When Hf₂TiN (space group Immm, #71) is calculated with DFT (PBEsol), the lowest optical phonon at the zone centre (negative if imaginary) is 131.1 cm⁻¹, the electron-phonon coupling constant λ is 0.336 and the electrons' mean free path at 300 K is 5.815 nm.

When Cs₂TlVSe₄ (space group I-42m, #121) is calculated with r²SCANh, the computed smallest direct gap is 2.522 eV.

We ran DFT (r2SCAN) on CsCl-type RhHf and found that its density of states within about 0.2 eV of the Fermi level is 0.855 states/eV per atom and its mean Fermi velocity is 5.828 10⁵ m/s.

We ran DFT (r2SCAN) on NiAuCu₂Sn₈ (space group I4/mmm, #139) and found that its energy of formation is 0.02 eV per atom.

When Sc₆AlGaSi₄ (space group C2/m, #12) (-1.6% biaxial strain in the (001) plane) is calculated with DFT (r2SCAN), the longest distance from Al to its first shell of neighbours is 2.811 Å and the strain normal to the (001) plane is 0.413 %.

When Zn2SiGeSe6 (space group R3) is calculated with r²SCAN+D3(BJ), the mean electron mass is 0.10 electron masses.

When Sn₆STe₅ (space group P-3m1, #164) (-3% biaxial strain in the (10-10) plane) is calculated with PET-OMat-S (machine-learned potential), the volume is 30.5 Å³ per atom.

We ran DFT (PBEsol) on In₃Al₂P₂As₃ (space group R3m, #160) (+1% biaxial strain in the (0001) plane) and found that its energy relative to the unstrained cell is 2.096 meV/atom and its mean in-plane stress, positive in tension is 1.333 GPa.

When Ba₄O₃F (space group Pm-3m, #221) is calculated with hybrid DFT (HSE06), the density of states within about 0.2 eV of the Fermi level is 0.212 states/eV per atom.

We ran HSE06+D3 on HRhS2 (space group Pmn21) (+2% biaxial strain in the (010) plane, other dimensions held) and found that its mean distance to the nearest neighbour is 1.854 Å, its shortest distance from Rh to its first shell of neighbours is 2.367 Å and its longest distance from Rh to its first shell of neighbours is 2.415 Å.

We ran DFT (PBEsol) on W₂MoSi₆ (space group Fmmm, #69) and found that its lowest optical phonon at the zone centre (negative if imaginary) is 138.7 cm⁻¹, its electron-phonon coupling constant λ is 0.092 and its electrons' mean free path at 300 K is 40.72 nm.

When Zn₂Sn₂P₃As (space group C2, #5) is calculated with PET-MAD-S 1.6 (machine-learned potential), the energy of formation is -0.28 eV per atom.

When Mg2ZnCd2O5 (space group Imm2) is calculated with TM, the volume is 13.5 Å³ per atom.

We ran M06 on LiBiOSe (space group P4/nmm, #129) (-2.25% biaxial strain in the (001) plane) and found that its computed smallest direct gap is 3.417 eV.

We ran DFT (PBEsol) on ScGaAlN₃ (space group I4mm, #107) (at 10 GPa) and found that its volume is 9.4 Å³ per atom.

We ran DFT (r2SCAN) on Be₂SnPbPAs₃ (space group P1, #1) and found that its energy of formation is -0.19 eV per atom.

As measured, Sr3Sc2Cu2O5S2 (I4/mmm) has an optical gap of 3.1 eV (at an unstated temperature). When Sr3Sc2Cu2O5S2 (space group I4/mmm) is calculated with BLYP, the computed smallest direct gap is 2.011 eV.

We ran TM on CsAuC₂ (space group P4/mmm, #123) and found that its energy of formation is 0.26 eV per atom.

We ran TM on Ti₂TaPb (space group P4/mmm, #123) and found that its volume is 18.4 Å³ per atom.

When Ag₂HgGeS₂Te₂ (space group C2, #5) is calculated with mTASK, the mean electron mass is 0.12 electron masses.

In experiments on CuAl (C2/m), the band gap is 0 eV (metallic, no gap). When CuAl (space group Pm, #6) is calculated with r²SCAN+SOC, the computed band gap is 0.00 eV.

When LaAuSO2 (space group P21) is calculated with hybrid DFT (HSE06), the computed band gap is 2.30 eV.

When MgZn3STe3 (space group R3m) is calculated with DFT (LDA), the hole mass (harmonic mean over directions) is 0.229 m_e.

We ran DFT (PBEsol) on Y₂CuZn (space group P4/mmm, #123) and found that its elastic Debye temperature is 291.3 K.

When Ca₂MgNAs (space group P4/mmm, #123) is calculated with DFT (PBEsol), the bulk modulus is 72 GPa.

We ran DFT (PBEsol) on Ta₂CAs (space group R3m, #160) and found that its elastic constant C13 is 195.1 GPa, its elastic constant C33 is 389.6 GPa, its elastic constant C44 is 175.3 GPa, its Drude plasma energy (mean over directions) is 5.872 eV, its Drude plasma energy (in the basal plane) is 5.714 eV and its Drude plasma energy (along c) is 6.176 eV.

We ran DFT (PBEsol) on CsNaCdSnS4 (space group I-4) and found that its elastic Debye temperature is 191.2 K.

We ran DFT (PBEsol) on Ti₂Ru₆B (space group Fm-3m, #225) and found that its resistivity at 300 K is 57.0 μΩ cm.

When Ni₃CuSi₂ (space group P6/mmm, #191) is calculated with DFT (LDA), the volume is 12.3 Å³ per atom.

We ran DFT (LDA) on VCo₃Al₂ (space group P4/mmm, #123) (on the lattice of ZrCo3Al2) and found that its net moment is 0.14 μB per atom.

We ran DFT (PBEsol) on MgZn₅S₂Se₄ (space group Cm, #8) (-1% uniaxial strain along [001]) and found that its lowest optical phonon at the zone centre (negative if imaginary) is 47.24 cm⁻¹, its mean electronic relative permittivity is 6.429 and its long-wavelength refractive index (mean over directions) is 2.535.

When In3PSb2 (space group I-4m2) is calculated with PET-MAD-S 1.6 (machine-learned potential), the volume is 31.6 Å³ per atom.